According to DFT (r2SCAN), orthorhombic BaSi2 (space group Pnma) (-1.6% biaxial strain in the (010) plane) (remark: doubtful) has an εs of 17.4.

At the SOGGA11 level, the molybdenum tin antimonide Mo2Sn3Sb (space group Fmm2) shows an electronic DOS in a window of about ±0.2 eV centered on the Fermi energy of 0.508 states/eV per atom.

At the PET-OMat-S (machine-learned potential) level, Na2Mg2PSb (space group P4mm) shows a softest optical mode frequency at q = 0 (negative if unstable) of 63.91 cm^-1.

According to DFT (r2SCAN), PbO2 (lead(IV) oxide) (space group I4_1/amd) ((100) biaxial strain, ε = +3%) (remark: without LO-TO splitting) has a highest optical phonon frequency at Γ of 649 cm^-1. Experiment gives unstrained PbO2 (P42/mnm) a highest zone-centre phonon of 653 cm⁻¹ (Raman).

According to HISS, Cu2GeS2Se (space group Imm2) has a softest optical mode frequency at q = 0 (negative if unstable) of 72.01 cm^-1.

According to DFT (r2SCAN), ordered Hg0.5Mg0.5Se (space group Pmc2_1) ((001) biaxial strain, ε = +2.4%) has a softest optical mode frequency at q = 0 (negative if unstable) of 21.80 cm^-1.

According to PET-MAD-S 1.6 (machine-learned potential), the Ag-Ga-Al compound AgGa2Al5 (space group Fmmm) has an E_form of 0.04 eV per atom.

At the HSE06+D3 level, TeSe2 (space group R-3m) (uniaxial [1-100] strain of +0.5%) shows a theoretical energy band gap of 0.48 eV.

According to hybrid DFT (HSE06), CdInAlTe4 (space group I-4) (remark: without LO-TO splitting) has a highest optical phonon frequency at Γ of 318 cm^-1.

At the PET-OMat-S (machine-learned potential) level, C (carbon) (space group Fd-3m) (uniaxial [110] strain of -1.5%) shows a strain energy of 4.675 meV atom⁻¹ and a uniaxial stress (+ tensile, − compressive) of -17.44 GPa.

According to DFT (r2SCAN), ordered Ba0.5Sr0.5AgP (space group P-3m1) has a cell parameter a of 4.455 Å, a c lattice constant of 8.623 Å, a crystal density of 5.632 g/cc and a mean nearest-neighbour (NN) spacing of 2.830 Å.

According to EV93, Rb2CdI3Cl (space group Immm) (remark: doubtful) has a hole eff. mass (directional harmonic avg.) of 1.516 m₀.